DFT results

cubic Ti$_3$Sn intermetallic (Pm$\bar{3}$m) was studied in PBEsol (remark: without LO-TO splitting), where its top zone-centre optical mode equals 246 cm⁻¹.

Within AM05, rhombohedral lithium calcium silver iodide (LiCa$_2$AgI$_6$) (R3) is found to have an atomic volume of 35.5 Å3/atom.

When BN (F-43m) is measured, the band gap is 6.36 eV (cubic). zinc-blende boron nitride was studied in TPSS, where its calculated bandgap energy equals 4.60 eV.

tetragonal Fe$_2$RuCd$_3$ intermetallic (P4/mmm) was studied in PBEsol+SOC, where its electronic density of states near the Fermi level (within about 0.2 eV) equals 0.840 states/eV per atom, its largest atomic spin magnetic moment equals 2.599 Bohr magnetons and its maximum magnitude of the site-projected orbital moment equals 0.127 Bohr magnetons.

When PbS (Fm-3m) at ambient pressure is measured, the volume is 26.15 Å³/atom (diffraction). monoclinic lead(II) sulfide (PbS) (P2$_1$/m) (under an applied pressure of 1.5 GPa) was studied in PET-OMAD-S (machine-learned potential), where its atomic volume equals 27.2 Å3/atom.

Within PBEsol, tetragonal hafnium ruthenium boride (HfRu$_2$B$_2$) (I4/mmm) is found to have a formation energy of -0.48 eV/atom.

monoclinic Sb$_2$STe$_2$ (C2/m) was studied in r2SCAN+D4, where its atomic volume equals 30.1 Å3/atom.

rhombohedral ordered InAs$_{0.8}$Sb$_{0.2}$ (R3m) was studied in PET-OMAD-S (machine-learned potential), where its compression modulus equals 49 GPa.

Within PBEsol, rhombohedral magnesium mercury zinc sulfide (MgHg$_2$ZnS$_4$) (R3m) is found to have a m$_e$* of 0.08 mₑ.

Within mBEEF, rhombohedral tin hafnium oxide (SnHfO$_3$) (R3m) is found to have an atomic volume of 14.2 Å3/atom.

Within SevenNet-l3i5 (machine-learned potential), NaMgAgF6 (P312) is found to have a stiffness matrix element C44 of 15.68 GPa, a Hill-averaged Poisson ratio of 0.295, a polycrystalline P-wave velocity of 3.957 km s⁻¹, a speed of sound (shear waves, polycrystal) of 2.132 km s⁻¹ and a Debye temperature derived from elastic moduli of 293.1 K.

triclinic selenium monosulfide (SeS) (P1) (biaxially strained by -1.5% in the (010) plane) was studied in HSE06+D3, where its calculated bandgap energy equals 2.61 eV.

monoclinic Ag$_2$Ga$_2$TeSe$_3$ (C2) was studied in PET-OMAD-S+D3(BJ) (machine-learned potential), where its atomic volume equals 24.7 Å3/atom.

Experiment gives unstrained Mg2GeO4 (Fd-3m) a highest zone-centre phonon of 777 cm⁻¹ (powder, Raman). cubic magnesium orthogermanate (Mg$_2$GeO$_4$) (Fd$\bar{3}$m) (biaxially strained by +1% in the (001) plane) was studied in r2SCAN (remark: without LO-TO splitting), where its top zone-centre optical mode equals 760 cm⁻¹.

tetragonal ordered Hf$_{1.5}$Ti$_{0.5}$Pd (P4mm) (biaxially strained by -2.4% in the (001) plane) was studied in HSE06, where its electronic density of states near the Fermi level (within about 0.2 eV) equals 0.535 states/eV per atom and its average in-plane stress (tensile positive) equals -3.519 GPa.

triclinic LiInSnTe$_3$Se (P1) was studied in PBE0-1/3, where its Debye temperature derived from elastic moduli equals 163.5 K.

cubic ordered Sc$_{0.75}$Al$_{0.25}$N (Pm$\bar{3}$m) (ε$_{biax}$ = +4.5% in the (001) plane, all other strains zero) was studied in HSE06, where its average distance from each atom to its closest neighbor equals 2.205 Å, its minimum distance from N to its nearest neighbors equals 2.205 Å and its maximum first-shell N–neighbour separation r$_{max}$ equals 2.305 Å.

rhombohedral barium chromium fluoride (BaCrF$_6$) (R$\bar{3}$m) (under an applied pressure of 12 GPa) was studied in r2SCAN+SOC, where its calculated bandgap energy equals 0.00 eV.

triclinic Mg$_3$Hf$_4$Zr$_2$ intermetallic (P$\bar{1}$) (under an applied pressure of 3 GPa) was studied in r2SCAN, where its calculated bandgap energy equals 0.00 eV.

Within r2SCAN+rVV10, orthorhombic CoCu$_5$ intermetallic (Cmmm) is found to have an electronic density of states near the Fermi level (within about 0.2 eV) of 0.338 states/eV per atom, a spin polarisation of the electronic states near the Fermi level of -19.19 % and a largest atomic spin magnetic moment of 1.828 Bohr magnetons.

SnGeSiO6 (P312) (-3% biaxial strain in the (0001) plane) was studied in SevenNet-l3i5 (machine-learned potential), where its atomic volume equals 9.6 Å3/atom.

hexagonal barium zinc silicide (BaZnSi) (P6$_3$/mmc) was studied in PBEsol, where its electronic density of states near the Fermi level (within about 0.2 eV) equals 0.344 states/eV per atom, its Drude plasma energy ħω_p averaged over directions equals 2.290 eV, its basal-plane Drude plasma energy ħω_p equals 2.607 eV, its bare c-axis plasma frequency ω$_p$,c equals 1.460 eV, its orientation-averaged ρλ product equals 41.92 10⁻¹⁶ Ω m² and its ρλ figure of merit for basal-plane transport equals 33.57 10⁻¹⁶ Ω m².

Within MACE-MPA-0 (machine-learned potential), monoclinic strontium titanium zirconium oxide (Sr$_2$TiZrO$_6$) (C2/m) (remark: without LO-TO splitting) is found to have a top zone-centre optical mode of 777 cm⁻¹.

Within HISS, hexagonal TiNiAl intermetallic (P6$_3$/mmc) is found to have a calculated bandgap energy of 0.00 eV.